Q: What does GGA-PBEsol give for MoP (#194) ((0001)-plane biaxial strain: +2%)?
A: The cell parameter a is 3.258 angstrom, the unit cell dimension c is 6.315 angstrom, the ρ is 7.260 g cm⁻³, the average nearest-neighbor distance is 2.456 angstrom, the minimum distance from Mo to its nearest neighbors is 2.456 angstrom and the longest Mo–neighbour distance in the first coordination sphere is 2.456 angstrom.
When unstrained MoP (P-6m2) is measured, the density is 7.2 g/cm³ (X-ray).

Task: estimate the r²SCAN result for rutile-type SiO2 (+3% strain along the [100] axis, no transverse cell relaxation).
Answer: calculated lowest direct bandgap 5.665 eV
As measured, unstrained SiO2 (P42/mnm) has an optical gap of 8.75 eV (single crystal, 290 K, optical absorption threshold).